First-principles data

BeZnSe2 (space group I-42d, no. 122), in the unit cell of BeCdSe2 by PBEsol+D3 -> calculated band gap 1.71 eV
Ti2MoZr6N3 (space group C2/m, no. 12), -3% strain along [010], no Poisson relaxation by DFT (r2SCAN) (remark: without LO-TO splitting) -> highest zone-center phonon 692 cm-1
ZrRuSe (space group F-43m, no. 216), in the unit cell of ZrRuTe by DFT-PBEsol (remark: without LO-TO splitting) -> highest zone-center phonon 174 cm-1
Fr2LuAgBr6 (space group Fm-3m) by r2SCAN+D3(BJ)-ATM -> lowest optical phonon at the zone centre (negative if imaginary) 25.49 cm⁻¹, mean electronic relative permittivity 3.477, long-wavelength refractive index (mean over directions) 1.865, birefringence (extraordinary less ordinary index) 0.000
HP-bismuth(III) oxide, (10-10)-plane biaxial strain: -1.6% by DFT (r2SCAN) -> energy relative to the unstrained cell 2.676 meV/atom, mean in-plane stress, positive in tension -1.747 GPa
CsF2 (space group I4/mmm, no. 139), +1.8% shear, axes [110] and [001] by mBEEF -> calculated band gap 0.00 eV
Cs3Cu3As2 (space group R-3m, no. 166) by DFT (r2SCAN) -> formation energy -0.37 eV/atom
Mn2CoAl3 (space group P4/mmm) by MACE-MPA-0 (machine-learned potential) -> volume 12.7 Å³/atom
LaAlSeS (space group Pm), -1.6% biaxial strain in the (001) plane by HISS (remark: without LO-TO splitting) -> highest zone-center phonon 345 cm-1
In2Te (space group R-3m, no. 166), external pressure of 4 GPa by HISS+SOC -> calculated band gap 0.00 eV
PtSe (space group R3m), +3% biaxial strain in the (0001) plane by DFT (r2SCAN) -> density of states within about 0.2 eV of the Fermi level 0.476 states/eV per atom, energy relative to the unstrained cell 18.85 meV/atom, mean in-plane stress, positive in tension 4.897 GPa
LiICl2 (space group P63/mmc, no. 194) by DFT-PBEsol -> volume 26.4 Å³/atom
Zr2Nb2CN (space group P3m1) by DFT-PBEsol -> formation energy -0.85 eV/atom
TaMoSiC3 (space group P3m1, no. 156) by r2SCAN+SOC -> density of states within about 0.2 eV of the Fermi level 0.472 states/eV per atom
Pb2SrS3 (space group P-3m1, no. 164) by MACE-MPA-0 (machine-learned potential) -> shear modulus (Hill average) 27.01 GPa, Young's modulus (Hill average) 68.40 GPa, elastic constant C11 84.09 GPa, elastic constant C12 27.75 GPa, elastic constant C13 35.86 GPa, elastic constant C33 71.94 GPa
NbTaSi2C4 (space group P3m1), -1.6% uniaxial strain along [11-20] by hybrid DFT (HSE06) -> density of states within about 0.2 eV of the Fermi level 0.274 states/eV per atom, energy relative to the unstrained cell 3.379 meV/atom, uniaxial stress, positive in tension -5.689 GPa
2H-tungsten diselenide by rMGGAC -> calculated smallest direct gap 1.780 eV [observed: smallest direct gap = 1.62 eV (300 K, piezoreflectance)]
ordered Zr0.25Hf0.75C (space group Pmmm, no. 47) by optB88-vdW -> density of states within about 0.2 eV of the Fermi level 0.138 states/eV per atom
HgIn2Te3Se (space group Cm, no. 8) by hybrid DFT (HSE06) -> calculated band gap 1.18 eV
Cu2NiAl3 (space group P4/mmm, no. 123) by HSE12s -> volume 12.7 Å³/atom
TaGe2 (space group P6222) by vdW-DF3-opt2 -> formation energy -0.23 eV/atom
niobium metal, ε_[001] = -0.75%, uniaxial by HSE03+SOC -> density of states within about 0.2 eV of the Fermi level 1.338 states/eV per atom, mean Fermi velocity 6.291 10⁵ m/s
SrZn2PbTeSe3 (space group Pm) by hybrid DFT (HSE06) -> calculated smallest direct gap 2.231 eV
Zr3CoAu5Al3 (space group Imm2, no. 44) by r2SCAN+rVV10 -> calculated band gap 0.00 eV